calcio-olivine (dicalcium silicate) was studied in PBE0, where its computed smallest direct gap equals 6.81 eV, its ρ$_{calc}$ equals 2.97 g/cc and its energy relative to competing phases equals -35 meV atom⁻¹. In the lab, it shows a density of 2.94 g/cm³ (γ, olivine type).

Within HSE06, TiCu$_{2}$SrS$_{4}$ in P222$_{1}$ is found to have a computed smallest direct gap of 2.44 eV and a computed E$_{g}$ (with SOC) of 2.14 eV.

SnCdLi$_{2}$S$_{4}$ in Pmn2$_{1}$ was studied in HSE06, where its computed smallest direct gap equals 3.06 eV and its computed E$_{g}$ (with SOC) equals 3.04 eV. Experimentally, it has a band gap of 3.26 eV (powder, diffuse reflectance).

Within HSE06, WTl$_{2}$O$_{6}$ in Aea2 is found to have a computed smallest direct gap of 1.34 eV.

Within HSE06, Sr$_{2}$Si$_{3}$O$_{8}$ in P2$_{1}$/c is found to have a computed smallest direct gap of 6.28 eV, a computed E$_{g}$ (with SOC) of 6.26 eV, a ρ$_{calc}$ of 3.45 g/cc and an energy relative to competing phases of 23 meV atom⁻¹.

Within HSE06, calcium-ferrite-type CaGa$_{2}$O$_{4}$ in Pnma is found to have a computed smallest direct gap of 5.13 eV and a computed E$_{g}$ (with SOC) of 5.04 eV.

Ba2Sr(O2)3 in I4/mmm was studied in HSE06, where its computed smallest direct gap equals 3.98 eV and its computed E$_{g}$ (with SOC) equals 3.97 eV.

Mn$_{2}$Y$_{2}$O$_{7}$ in Fd-3m was studied in HSE06, where its computed smallest direct gap equals 2.71 eV and its computed E$_{g}$ (with SOC) equals 2.70 eV.

Zr$_{15}$Hf$_{5}$O$_{37}$S in P1 was studied in r²SCANh, where its computed smallest direct gap equals 1.78 eV, its ρ$_{calc}$ equals 6.86 g/cc and its energy relative to competing phases equals 89 meV atom⁻¹.

ordered Sr$_{1.5}$Ca$_{1.5}$ScIrO$_{6}$ in R32 was studied in HSE06, where its computed smallest direct gap equals 3.89 eV and its computed E$_{g}$ (with SOC) equals 3.80 eV.

Within HSE06, Ba4Sb2Te in I-42d is found to have a computed smallest direct gap of 1.58 eV and a computed E$_{g}$ (with SOC) of 1.38 eV.

Bi$_{3}$Gd$_{3}$Ba$_{2}$TeO$_{13}$ in C2/m was studied in HSE06, where its computed smallest direct gap equals 2.32 eV.